First-principles data

formula  space group  system  lab value  functional  remark  net spin moment [Bohr magnetons per atom]
trigonal MnSnN2  P3m1, No. 156  +1.5% biaxial strain in the (0001) plane  -  LDA  -  0.6
trigonal PtSnV2Se8  P3m1, No. 156  -  -  LDA  -  0.2
orthorhombic PtNi2  Cmcm, No. 63  -  -  WC  -  0.5
orthorhombic CrPtPdNi  Cmmm, No. 65  -  -  AM05  -  0.6
Co2PtNi  Cmmm  on the lattice of Co2PtPd  -  LDA  -  1.2
tetragonal CaFeF4  I4/mcm, No. 140  +1.2% biaxial strain in the (001) plane  -  PBEsol  -  0.7
tetragonal Na2MnCoAs2  P-4m2, No. 115  -  -  WC  doubtful  0.3
triclinic NiZnO2  P1, No. 1  -  -  r²SCAN+rVV10  -  0.0
tetragonal CaAgCoAs2  I-4m2, No. 119  -  -  PBEsol  -  0.0
trigonal FeCo3Pt2  P3m1, No. 156  -  -  LDA  -  1.3
V2Rh3Pd3  P63/mmc  -  -  PBE  -  0.0
orthorhombic HfTi2VO8  Pmmm, No. 47  +3.6% shear strain between [010] and [001]  -  r2SCAN  -  0.1
tetragonal MnCo3  P4/mmm, No. 123  +1% biaxial strain in the (001) plane  unstrained Co0.75Mn0.25 (alloy, Fm-3m): saturation moment per atom = 0.5 μB (magnetisation)  revPBE  -  2.2
monoclinic LiAg3Ir2O6  C2/m, No. 12  -3% uniaxial strain along [010], other dimensions held  -  PBE  -  0.2
Bi2RuFeO6  R3  +3% biaxial strain in the (0001) plane, other dimensions held  -  PBEsol  doubtful  0.4
HfVO4  I41md  -  -  optB86b-vdW  -  0.2